At the r2SCAN's bands fitted to HSE06's (with spin-orbit coupling) level, BaCu₂GeS₄ [P3₁21, #152] shows a band gap used in the calculation (HSE06 with spin-orbit coupling) of 2.36 eV.
According to DFT-HSE06, HgOsO₄ [P2/c, #13] has a computed Eg of 1.07 eV.
At the r2SCAN+rVV10 level, Zn3BeS4 [R3m] shows a shear modulus μ of 39 GPa and a Young's modulus of 102 GPa.
According to Kwant, on bands from r2SCAN with spin-orbit coupling, antiperovskite Ca₃BiN [Pm-3m, #221] (donors: 5, acceptors: 5, bias: 0.3) has a J_tunnel at 0.3 V reverse bias of 7 log₁₀ of A/cm², a tunneling resistance-area product (RA) at zero bias of -7.1 log₁₀ of Ω cm² and a peak forward tunneling current density of 5.6 log₁₀ of A/cm².
According to DFT-r2SCAN, ZnMnF₆ [R-3, #148] has a D_calc of 4.16 g/cm3, a signed distance to the hull of all other phases (positive above) of -77 meV/atom and an E_coh of 3.90 eV per atom.
According to r2SCANh, Rb₂TeS₄ [P2₁/c, #14] has a net spin moment of 0.00 Bohr magnetons per atom.
At the r2SCAN+rVV10 level, Zr6Mn7 [C2/m] (remark: the magnetic order is undecided) shows a largest atomic magnetic moment of 3.29 Bohr magnetons, a magnetic polarization J of 0.15 T and a magnitude of the spin polarization at the Fermi level of 1 %.
According to DFT-r2SCAN, BaBiSe₃ [P2₁2₁2₁, #19] has an enthalpy of formation of -1.21 eV per atom.
According to DFT-PBEsol, ullmannite-type PdSbTe has a shear modulus μ of 37 GPa and a Young's modulus of 98 GPa.
According to harmonic phonons (r2SCAN+U, with PBEsol+U's Born charges), Ti₂VO₅ [C2/c, #15] has a lowest optical phonon frequency at Γ from r2SCAN+U (negative if imaginary) of 154 cm^-1, a mean phonon wavenumber at the r²SCAN+U level of 379.7 cm^-1, a zero-point energy (r2SCAN+U) of 70.6 meV/atom and an ω_max (r2SCAN+U) of 788 cm^-1.
According to PBEsol, with the gap widened to HSE06's, Cs₃TmS₃ [C2/m, #12] (remark: 4f levels left out) has a high-frequency dielectric constant with the band gap corrected to the HSE06 value of 3.2 and a static relative permittivity εr with the bandgap opened to match HSE06 of 8.3.
According to r2SCAN+rVV10, averaged at 300 K, Zn2SeS [P-4m2] has a ⟨mh*⟩ of 0.65 m₀.
According to r2SCAN, with independent particles, LiTl [Fd-3m, #227] has an imaginary refractive index k of the film at 193 nm of 1.62, a n (film, λ = 193 nm) of 0.42 and an absorber thickness for OD = 3 at λ = 193 nm of 74 nm.
According to DFT-r2SCAN, MgFeCrO4 [Imma] has a volume per atom of 10.5 Å^3/atom.
According to DFT (LDA), LiBa₂RuO₆ [Fm-3m, #225] has a TDDFT reflectance at 58.4 nm of 20.1 %, a TDDFT reflectance at 30.4 nm of 1.34 %, a TD-DFT optical penetration depth δp at λ = 58.4 nm of 4.3 nm and a TD-DFT optical penetration depth δp at λ = 30.4 nm of 22.5 nm.
At the Meep, on r2SCAN+rVV10 with the gap of G₀W₀@r2SCAN level, ordered In₀.₇₅Ga₀.₂₅Sb [P-43m, #215] (gap: G0W0, wavelength: 365, period: 100, width: 30, height: 150) shows a 365 nm extinction ratio as a wire-grid polarizer of 42.0 dB and a wire-grid polarizer transmittance at 365 nm of 58 %.
At the DFT-r2SCAN level, the (001) facet of Ca₂Pd₂Cd [C2/c, #15] shows an E_vac − EF of 3.05 eV.
According to r2SCAN, harmonic, Y₃AlO [Pm-3m, #221] has a lowest zone-center optical phonon frequency from r2SCAN (imaginary modes shown as negative) of 152 cm^-1, a r2SCAN frequency of the highest-lying Γ phonon before the LO-TO correction of 417 cm^-1, a minimum r2SCAN phonon frequency at cell-doubling zone-boundary points (negative if imaginary) of 34 cm^-1, a frequency of the leading phonon instability in r²SCAN (negative, 0 if no mode is unstable) of 0 cm^-1, a r²SCAN maximum phonon frequency ω_max of 417 cm^-1 and an average phonon frequency ⟨ω⟩ calculated with r2SCAN of 199 cm^-1.
According to DFT-HSE06, La₄O₄Se₃ [Amm2, #38] has a computed direct band gap of 2.29 eV. As measured, it has a band gap of 1.9 eV (powder, diffuse reflectance).
According to Meep, on r2SCAN, YAgIn₂ [Cmcm, #63] has a 365 nm extinction ratio as a wire-grid polarizer of 31.3 dB and a wire-grid polarizer transmittance at 365 nm of 67 %.
According to DFT-r2SCAN, YRh3 [P63/mmc] has a D_calc of 9.65 g/cm3, a signed distance to the hull of all other phases (positive above) of -18 meV/atom, an E_coh of 5.71 eV per atom and a density of states at the Fermi energy of 0.81 per eV per atom.
At the r2SCAN+U with independent particles and r2SCAN+U's gap level, MgV₄O₁₀ [P-1, #2] shows a spread of the absorption onset energy E_onset between polarisations of 0.50 eV, an IPA optical dielectric constant of 5.71, an absorption coefficient at 589 nm of 3.18 per μm and a theoretical maximum solar cell efficiency for a film 30 nm thick of 4.58 %.
At the DFT-r2SCAN level, SmFe2Ge2 [I4/mmm] (remark: 4f moments left out) shows a largest atomic magnetic moment of 2.79 Bohr magnetons, a magnetic polarization J of 0.72 T, a magnitude of the spin polarization at the Fermi level of 14 % and a FM stabilisation energy against the most favourable competing order of 27 meV per magnetic atom.
According to DFT-r2SCAN, the (110) facet of ScHfRuRh [F-43m, #216] has a surface energy per unit area of 2.15 J m⁻².
According to DFT-r2SCAN, Y2Rh9B6 [P6/mmm] has an electron-phonon resistivity at 300 K of 11.7 μΩ·cm.
At the DFT-r2SCAN level, BaCd₂O₃ [Imm2, #44] shows a shear modulus μ of 35 GPa and a Young's modulus of 94 GPa.
At the full matrix elements in PBEsol, on HSE06's bands level, zinc-blende MgSe [F-43m] shows a μn computed using full matrix elements of 320 cm²/Vs and a hole mobility calculated with full matrix elements of 17 cm²/Vs.
According to r2SCAN+rVV10, Cr₃RhN [Pm-3m, #221] has a D_calc of 7.55 g/cm3, a signed distance to the hull of all other phases (positive above) of 77 meV/atom, an E_coh of 4.71 eV per atom and a density of states at the Fermi energy of 0.72 per eV per atom.
According to r2SCAN+rVV10, the (310) facet of Mg₂CdTeSe₂ [Cmc2₁, #36] has a surface energy per unit area of 0.47 J m⁻².
At the G₀W₀@r2SCAN (with r2SCAN's spin-orbit coupling added) level, langasite-type strontium niobium gallium silicate shows a computed minimum direct band gap (G0W0+SOC) of 6.28 eV and a computed ΔEg (direct minus fundamental, SOC-corrected G0W0) of 0.06 eV.
At the DFT-r2SCAN level, AuGaSn [P4/nmm, #129] shows a net spin moment of 0.00 Bohr magnetons per atom.
At the DFT-r2SCAN level, Bi₂MoO₆ [Pca2₁, #29] shows a D_calc of 8.07 g/cm3, a signed distance to the hull of all other phases (positive above) of -18 meV/atom and an E_coh of 4.77 eV per atom. Experiment gives Bi2MoO6 (Pca21) a density of 8.26 g/cm³ (γ, observed density).